- Ba2GeTcO6 [Cmmm]: r2SCAN+rVV10 site magnetic moment (max.) 1.48 μ_B, volume magnetization μ_0M 0.00 T, FM stabilisation energy against the most favourable competing order -296 meV per magnetic atom
- orthorhombic CuMn2O4 [Imma]: r²SCAN site magnetic moment (max.) 3.28 μ_B, volume magnetization μ_0M 0.00 T, FM stabilisation energy against the most favourable competing order -12 meV per magnetic atom
- VFeCoBe [P42/mmc]: r²SCAN (remark: the magnetic order is undecided) site magnetic moment (max.) 0.50 μ_B, volume magnetization μ_0M 0.00 T, Fermi-level spin polarization magnitude 0.0 %, FM stabilisation energy against the most favourable competing order -1.5 meV per magnetic atom
- tetragonal FeO [I-4m2]: r2SCAN+U site magnetic moment (max.) 3.31 μ_B, volume magnetization μ_0M 0.00 T, FM stabilisation energy against the most favourable competing order -126.6 meV per magnetic atom; vs experiment: FeO (Fm-3m): ordered moment 4.03 μB (for Fe, for the composition Fe₀.₉₉O, at 8 K, by neutron diffraction, on a powder)
- Ni3V2O8 [R-3m]: r2SCAN+rVV10 site magnetic moment (max.) 1.61 μ_B, volume magnetization μ_0M 0.17 T, FM stabilisation energy against the most favourable competing order -3 meV per magnetic atom; vs experiment: Ni3V2O8 (Cmce): ordered moment 2.4 μB (single crystal, for Ni, 0.1 K, single-crystal neutron diffraction)
- tetragonal CuFeSe2 [P-42m]: r²SCAN site magnetic moment (max.) 3.38 μ_B, volume magnetization μ_0M 0.00 T, FM stabilisation energy against the most favourable competing order -417.4 meV per magnetic atom
- orthorhombic NaCoF3 [Cmcm]: r2SCAN+U site magnetic moment (max.) 2.63 μ_B, volume magnetization μ_0M 0.00 T, FM stabilisation energy against the most favourable competing order -9 meV per magnetic atom; vs experiment: NaCoF3 (Pnma): ordered moment 3.4 μB (for Co, 4.2 K)
- millerite (NiS) [R3m]: r²SCAN site magnetic moment (max.) 0.57 μ_B, volume magnetization μ_0M 0.00 T, Fermi-level spin polarization magnitude 0.0 %, FM stabilisation energy against the most favourable competing order -5 meV per magnetic atom; vs experiment: NiS (B8 (NiAs type), P63/mmc): ordered moment 1.5 μB (for Ni, at 0 K)
- tetragonal CePt3B [P4mm]: r²SCAN site magnetic moment (max.) 0.86 μ_B, volume magnetization μ_0M 0.13 T, Fermi-level spin polarization magnitude 65 %, FM stabilisation energy against the most favourable competing order 1 meV per magnetic atom
- AcCoO3 [Imma]: r2SCAN+U site magnetic moment (max.) 2.03 μ_B, volume magnetization μ_0M 0.39 T, Fermi-level spin polarization magnitude 100 %, FM stabilisation energy against the most favourable competing order 62 meV per magnetic atom
- Rb2InCrCl6 [P21/c]: r2SCAN+U site magnetic moment (max.) 2.86 μ_B, volume magnetization μ_0M 0.00 T, FM stabilisation energy against the most favourable competing order -11 meV per magnetic atom
- monoclinic FeAl(PO4)2 [C2]: r2SCAN+U site magnetic moment (max.) 3.86 μ_B, volume magnetization μ_0M 0.00 T, FM stabilisation energy against the most favourable competing order -6 meV per magnetic atom
- tetragonal Zn2BeMnTe4 [I-42m]: r2SCAN+rVV10 site magnetic moment (max.) 4.36 μ_B, volume magnetization μ_0M 0.00 T, FM stabilisation energy against the most favourable competing order -5 meV per magnetic atom
- Mn2TlAsTe [P4/mmm]: r2SCAN+rVV10 site magnetic moment (max.) 3.99 μ_B, volume magnetization μ_0M 0.00 T, FM stabilisation energy against the most favourable competing order -343 meV per magnetic atom
- cubic FeCrF6 [Fm-3m]: r2SCAN+U site magnetic moment (max.) 4.10 μ_B, volume magnetization μ_0M 0.00 T, FM stabilisation energy against the most favourable competing order -6 meV per magnetic atom
- trigonal CeAl2C2 [P-3m1]: r²SCAN site magnetic moment (max.) 0.67 μ_B, Fermi-level spin polarization magnitude 0.0 %
- LaBiNi2O6 [P21/m]: r2SCAN+U site magnetic moment (max.) 1.64 μ_B, volume magnetization μ_0M 0.00 T, FM stabilisation energy against the most favourable competing order -83 meV per magnetic atom
- orthorhombic U2WOs2 [Cmcm]: r²SCAN site magnetic moment (max.) 0.82 μ_B, volume magnetization μ_0M 0.00 T, Fermi-level spin polarization magnitude 0.0 %
- orthorhombic LiCr15O16 [Pmmm]: r2SCAN+U site magnetic moment (max.) 2.94 μ_B, volume magnetization μ_0M 0.09 T, FM stabilisation energy against the most favourable competing order -210 meV per magnetic atom
- tetragonal Sr2MnFeO5 [P4/mmm]: r²SCAN (remark: the magnetic order is undecided) site magnetic moment (max.) 3.59 μ_B, volume magnetization μ_0M 0.00 T, Fermi-level spin polarization magnitude 0.0 %, FM stabilisation energy against the most favourable competing order -2.9 meV per magnetic atom
- orthorhombic CaMn2O4 [Ama2]: r2SCAN+U+rVV10 site magnetic moment (max.) 3.30 μ_B, volume magnetization μ_0M 0.00 T, FM stabilisation energy against the most favourable competing order -15.6 meV per magnetic atom; vs experiment: CaMn2O4 (orthorhombic, Pbcm): ordered moment 3.6 μB (for Mn, 4.2 K)
- tetragonal Ba2ZrMoO6 [P42/mmc]: r2SCAN+U site magnetic moment (max.) 1.14 μ_B, volume magnetization μ_0M 0.00 T, FM stabilisation energy against the most favourable competing order -19 meV per magnetic atom
- rhombohedral AgCrTe2 [R3m]: r²SCAN site magnetic moment (max.) 3.22 μ_B, volume magnetization μ_0M 0.00 T, FM stabilisation energy against the most favourable competing order -5 meV per magnetic atom
- tetragonal ZnMnS2 [P-4m2]: r²SCAN site magnetic moment (max.) 4.12 μ_B, volume magnetization μ_0M 0.00 T, FM stabilisation energy against the most favourable competing order -126 meV per magnetic atom